Relaxed structures from a DFT study of interstitial Ag in Sc2O3 (Ia-3)

They can include metastable forms and reference structures, such as a clean host or a free molecule. Learned potentials proposed many of the starting structures, and made any amorphous part.

A periodic cell (AgO48Sc32, net moment 1 μB), relaxed in DD-RSH-CAM:
81
Lattice="0 0 -9.8336 0 9.8336 0 9.8336 0 0" pbc="T T T"
Sc 4.902 0.029 -9.802
Sc 7.367 2.125 -9.808
Sc 2.433 2.851 -9.793
Sc 4.867 4.947 -9.824
Sc 9.808 4.945 -9.788
Sc 7.361 7.05 -9.792
O 3.517 1.324 -8.86
O 6.237 3.62 -8.911
O 1.369 6.267 -8.906
O 8.463 8.575 -8.886
O 8.874 1.395 -8.521
O 0.931 3.574 -8.505
O 5.819 6.304 -8.512
O 3.97 8.479 -8.509
O 1.314 8.977 -8.472
O 6.194 0.962 -8.418
O 3.601 4.011 -8.433
O 8.504 5.888 -8.403
Sc 0.085 7.506 -7.806
Sc 4.87 2.471 -7.708
Sc 6.904 4.855 -7.436
Sc 2.115 4.984 -7.357
Sc 2.806 0.038 -7.339
Sc 7.715 0.017 -7.342
Sc 9.821 2.455 -7.036
Sc 4.911 7.402 -6.987
O 8.446 3.819 -6.39
O 1.285 0.95 -6.264
O 3.659 5.888 -6.272
O 1.123 6.475 -6.266
O 3.957 1.411 -6.184
O 5.802 3.562 -6.204
O 8.878 8.463 -6.2
O 6.191 8.941 -6.243
Ag 8.772 6.011 -5.958
O 1.436 3.621 -5.9
O 8.429 1.271 -5.829
O 6.302 6.258 -5.826
O 3.537 8.584 -5.829
Sc 9.82 0.015 -4.895
Sc 4.88 0.061 -4.884
Sc 2.438 2.126 -4.85
Sc 7.343 2.814 -4.92
Sc 4.915 4.956 -4.882
Sc 2.48 7.099 -4.879
Sc 7.266 7.854 -4.792
Sc 0.373 4.544 -4.478
O 3.566 3.65 -3.963
O 6.27 1.327 -3.948
O 1.361 8.569 -3.939
O 8.321 6.306 -3.763
O 0.905 1.365 -3.592
O 3.983 6.322 -3.583
O 5.795 8.525 -3.557
O 3.599 0.981 -3.495
O 8.791 3.481 -3.549
O 6.193 3.998 -3.509
O 8.499 8.957 -3.501
O 1.318 5.964 -3.432
Sc 4.909 2.495 -2.787
Sc 9.785 7.419 -2.755
Sc 2.083 0.025 -2.439
Sc 6.995 0.059 -2.408
Sc 2.804 4.909 -2.431
Sc 7.664 4.94 -2.393
Sc 0.02 2.492 -2.063
Sc 4.894 7.397 -2.064
O 8.518 0.974 -1.352
O 3.608 8.921 -1.357
O 5.844 1.416 -1.26
O 3.951 3.553 -1.271
O 1.278 4.025 -1.302
O 6.181 5.889 -1.333
O 0.923 8.497 -1.269
O 8.872 6.335 -1.213
O 1.378 1.334 -0.92
O 8.438 3.647 -0.886
O 3.519 6.244 -0.914
O 6.284 8.569 -0.901
Sc 9.817 0.056 -0.005
Sc 2.464 7.77 -0.004

A periodic cell (AgO48Sc32, charge +2, atomic moments summing to 0.9 μB), relaxed in r2SCAN:
81
Lattice="0 0 -9.8336 0 9.8336 0 9.8336 0 0" pbc="T T T"
Sc 7.347 2.127 -9.829
Sc 4.95 4.946 -9.824
Sc 9.828 4.924 -9.826
Sc 7.358 6.987 -9.819
Sc 2.478 7.702 -9.82
O 3.541 1.305 -8.914
O 6.309 3.626 -8.881
O 1.398 6.187 -8.875
O 8.402 8.503 -8.863
Ag 1.282 1.202 -8.554
O 8.841 1.389 -8.536
O 0.92 3.52 -8.517
O 3.631 3.998 -8.46
O 5.863 6.298 -8.525
O 4.019 8.409 -8.515
O 6.195 0.938 -8.425
O 8.546 5.827 -8.424
O 1.317 8.817 -8.408
Sc 4.925 2.46 -7.713
Sc 9.825 7.333 -7.682
Sc 2.106 4.911 -7.35
Sc 7.006 4.917 -7.361
Sc 7.715 0.002 -7.343
Sc 2.998 9.672 -7.253
Sc 4.964 7.322 -6.985
Sc 9.687 2.591 -6.891
O 1.294 0.934 -6.392
O 3.63 5.827 -6.297
O 6.216 8.887 -6.29
O 3.997 1.342 -6.193
O 5.841 3.512 -6.191
O 8.492 4.047 -6.231
O 0.942 6.297 -6.182
O 8.904 8.451 -6.187
O 8.434 1.313 -5.818
O 1.346 3.613 -5.821
O 6.319 6.194 -5.831
O 3.592 8.481 -5.773
Sc 2.482 2.111 -4.908
Sc 7.34 2.825 -4.866
Sc 0.002 4.938 -4.864
Sc 4.921 4.909 -4.905
Sc 2.466 6.994 -4.896
Sc 7.382 7.716 -4.903
Sc 4.958 9.822 -4.872
Sc 9.814 9.815 -4.889
O 6.31 1.288 -3.964
O 3.522 3.615 -3.989
O 8.443 6.207 -3.953
O 1.407 8.547 -3.986
O 0.961 1.388 -3.611
O 8.896 3.523 -3.601
O 3.99 6.303 -3.616
O 5.87 8.428 -3.61
O 3.634 0.931 -3.511
O 6.204 3.981 -3.503
O 1.299 5.858 -3.507
O 8.556 8.9 -3.508
Sc 4.928 2.453 -2.812
Sc 0.002 7.35 -2.823
Sc 2.834 4.943 -2.48
Sc 2.136 9.803 -2.473
Sc 6.995 9.826 -2.469
Sc 7.724 4.92 -2.44
Sc 9.822 2.485 -2.104
Sc 4.924 7.369 -2.098
O 8.515 0.94 -1.429
O 1.316 3.985 -1.401
O 6.213 5.859 -1.381
O 3.63 8.886 -1.372
O 5.842 1.387 -1.282
O 4.045 3.576 -1.324
O 8.902 6.321 -1.272
O 0.945 8.407 -1.305
O 1.368 1.284 -0.869
O 8.45 3.625 -0.927
O 3.531 6.203 -0.926
O 6.33 8.54 -0.927
Sc 9.585 9.604 -0.206
Sc 2.581 2.97 -0.093
Sc 4.942 9.821 -0.002

A periodic cell (AgO48Sc32, atomic moments summing to 0.7 μB), relaxed in r2SCAN:
81
Lattice="0 0 -9.8336 0 9.8336 0 9.8336 0 0" pbc="T T T"
Sc 4.87 0.026 -9.804
Sc 7.302 2.167 -9.819
Sc 9.799 4.919 -9.797
Sc 4.907 4.969 -9.802
Sc 2.441 7.719 -9.764
O 3.476 1.326 -8.864
O 6.261 3.658 -8.866
O 1.366 6.168 -8.865
O 8.341 8.522 -8.786
Ag 1.05 1.061 -8.734
O 8.692 1.514 -8.468
O 0.905 3.522 -8.497
O 5.828 6.327 -8.512
O 3.993 8.453 -8.49
O 6.125 0.959 -8.404
O 3.602 4.019 -8.435
O 8.504 5.838 -8.418
O 1.334 8.719 -8.271
Sc 4.874 2.475 -7.697
Sc 9.79 7.349 -7.653
Sc 6.977 4.938 -7.352
Sc 7.673 0.048 -7.333
Sc 2.075 4.922 -7.346
Sc 2.891 9.752 -7.246
Sc 4.92 7.369 -6.979
Sc 9.714 2.562 -6.899
O 1.28 0.954 -6.296
O 3.6 5.861 -6.283
O 6.18 8.916 -6.268
O 3.973 1.383 -6.167
O 5.812 3.538 -6.173
O 8.48 4.046 -6.236
O 0.905 6.306 -6.162
O 8.859 8.461 -6.175
O 8.406 1.326 -5.793
O 1.337 3.649 -5.805
O 6.285 6.218 -5.82
O 3.547 8.523 -5.764
Sc 4.924 0.017 -4.862
Sc 9.813 0.014 -4.903
Sc 2.428 2.123 -4.897
Sc 7.323 2.835 -4.859
Sc 4.885 4.932 -4.886
Sc 9.802 4.954 -4.854
Sc 2.422 7.023 -4.88
Sc 7.354 7.75 -4.892
O 3.488 3.647 -3.959
O 1.358 8.552 -3.976
O 6.281 1.307 -3.944
O 8.399 6.231 -3.94
O 0.91 1.415 -3.65
O 8.867 3.552 -3.599
O 3.95 6.329 -3.599
O 5.833 8.444 -3.588
O 3.611 0.954 -3.51
O 6.173 3.996 -3.49
O 1.26 5.874 -3.493
O 8.515 8.936 -3.54
Sc 4.89 2.47 -2.794
Sc 9.766 7.401 -2.791
Sc 2.118 0.005 -2.466
Sc 7.702 4.928 -2.422
Sc 2.791 4.964 -2.448
Sc 6.981 9.808 -2.419
Sc 0.003 2.493 -2.105
Sc 4.876 7.4 -2.068
O 8.472 1.046 -1.449
O 1.279 4.036 -1.368
O 6.181 5.881 -1.375
O 3.594 8.907 -1.354
O 5.791 1.403 -1.268
O 4.002 3.589 -1.292
O 8.888 6.282 -1.262
O 0.982 8.386 -1.287
O 1.475 1.37 -1.087
O 8.413 3.648 -0.916
O 3.502 6.225 -0.901
O 6.231 8.559 -0.881
Sc 9.405 9.477 -0.361
Sc 2.513 2.93 -0.059
Sc 7.354 7.028 -0.01
